DFT results

Cd2SeTe (space group P3m1, #156) by LDA => volume per atom 30.3 A^3/atom
cubic perovskite ZrPbO3 by AM05 => volume per atom 14.2 A^3/atom; vs experiment: ZrPbO3 (Pbam): volume 14.25 Å³/atom (300 K, diffraction)
MoNbN2 (space group P-3m1, #164), pressure: 5 GPa by WC => volume per atom 10.1 A^3/atom
Cu2CdMgO4 (space group P4mm, #99) by r²SCAN+rVV10 => volume per atom 12.7 A^3/atom
Zr2PbBaO6 (space group Pmm2, #25), +3% (010) biaxial strain by PBE => volume per atom 15.6 A^3/atom
A15 GaV3, pressure: 8 GPa by PBE => volume per atom 13.1 A^3/atom
GaKOSe (space group Pmm2, #25) by PBEsol => volume per atom 22.0 A^3/atom
WHfN2 (space group P-6m2, #187), +3% [1-100] uniaxial strain by PBEsol => volume per atom 10.9 A^3/atom